compound & space group & case & theory & remark & result & expt. \\
\hline
monoclinic zirconium dioxide & - & - & PBE0@PBE & - & computed bandgap 6.3 eV & band gap 5.5 eV \\
InGa2Al3As5P & #8 & - & DFT (r2SCAN) & - & harmonic average of the effective mass of holes over crystal directions 0.258 m_e; mixing energy relative to InGa2Al3As6 and InGa2Al3P6 in the Cm structure 1.727 meV atom⁻¹ & - \\
tetragonal zinc phosphide & - & neutral H in an interstitial position, 40-site supercell & DFT (PBE) & - & largest atomic shift in the host crystal 0.749 angstrom & - \\
CdZn5S6 & R3m & Al substituting for Zn (site 4 of 5), 5% Al & DFT (PBEsol) & - & lattice parameter a 3.844 angstrom; cell parameter along the c axis 56.99 angstrom; doped-site bond distance d_avg, averaged over the 4 nearest neighbours 2.297 angstrom; volume change per atom 0.799 % & - \\
rhombohedral lanthanum gallate(11-20) & - & 11.1-Å-thick slab & DFT (PBEsol) & - & ionisation energy 6.3 eV & - \\
TiSiO4 & Cmmm & Cl substituting for O (next to 1 Si and 2 Ti), 1 in 16 & MACE-MPA-0 (machine-learned potential) & - & substitution energy 4.3 eV & - \\
WMoN2(11-20) & #156 & 7.3-Å-thick slab & DFT (PBE) & doubtful: it includes the strain energy of another functional's geometry & surface energy σ 1.2 J/m^2 & - \\
NbSSe & #6 & neutral antisite Se on the S sublattice (site 2 of 2), 36-site supercell & PBE+D3(BJ) & doubtful: it relaxed to a cell whose proportions differ from the given one's by over 8% & N(E) within ~0.4 eV of E_F 0.663 states/eV per atom & - \\
PtSeTe & P3m1 & - & DFT (PBE) & - & N(E) within ~0.4 eV of E_F 0.328 states/eV per atom & - \\
Na2BaMgP2O8 & #147 & - & DFT (PBE) & - & static ε_r 11 & - \\
CdGeN2 & P3m1 & - & DFT (PBEsol) & doubtful & N(E) within ~0.4 eV of E_F 0.114 states/eV per atom & - \\
wurtzite AlN & P63mc & C substituting for N, under +0.75% of biaxial strain in the (0001) plane, 1 in 18 & rSCAN & doubtful: it includes the strain energy of another functional's geometry & substitution energy 5.0 eV & - \\
SnGeSeTe(11-20) & #160 & 8.3-Å-thick slab & DFT (PBE) & - & conduction band minimum below the vacuum level 4.0 eV & - \\
titanium aluminide(11-20) & #187 & 4.3-Å-thick slab & DFT (PBEsol) & - & N(E) within ~0.2 eV of E_F 1.153 states/eV per atom & - \\
Ti2TaNbSi8 & #6 & - & WC & - & N(E) within ~0.4 eV of E_F 0.411 states/eV per atom & - \\
CdSn5O6 & #6 & N substituting for O (site 3 of 6), 16.7% N substitution & PBE+D3(BJ) & - & N(E) within ~0.4 eV of E_F 0.172 states/eV per atom & - \\
HfVN2(11-20) & #187 & 5.3-Å-thick slab & DFT (PBEsol) & - & work function φ 2.9 eV & - \\
Cd4SSe3(010) & #8 & 4.3-Å-thick slab & DFT (PBE) & - & conduction band minimum below the vacuum level 3.8 eV & - \\
TaCu & #166 & - & DFT (PBE) & - & V/N 16 Å3/atom & - \\
Bi3SbS3Te3 & #8 & - & DFT (LDA) & doubtful: it includes the strain energy of another functional's geometry & ΔE_f -0.2 eV per atom & - \\
Hf2Zr3NbN6 & #10 & neutral vacancy on the N sublattice (next to 2 Hf, 2 Nb and 2 Zr), supercell size: 24 atoms, reference: pure elements & DFT (PBE) & doubtful: it includes the strain energy of another functional's geometry & defect formation enthalpy ΔH_f 2.9 eV & - \\
Ti3Ag & #194 & - & DFT (LDA) & - & N(E) within ~0.4 eV of E_F 1.526 states/eV per atom & - \\
SnSi7C6Ge2 & #6 & neutral vacancy on the C sublattice (site 5 of 6), supercell size: 32 atoms, reference: pure elements & DFT (LDA) & doubtful: it includes the strain energy of another functional's geometry & defect formation enthalpy ΔH_f 1.9 eV & - \\
ScTaGa2As2 & #22 & - & DFT (PBEsol) & - & lattice parameter a 5.087 angstrom; b-axis length 8.760 angstrom; cell parameter along the c axis 8.959 angstrom; mass density 8.571 g cm⁻³; average nearest-neighbor distance ⟨d_NN⟩ 2.669 angstrom; shortest interatomic distance d_min 2.661 angstrom & - \\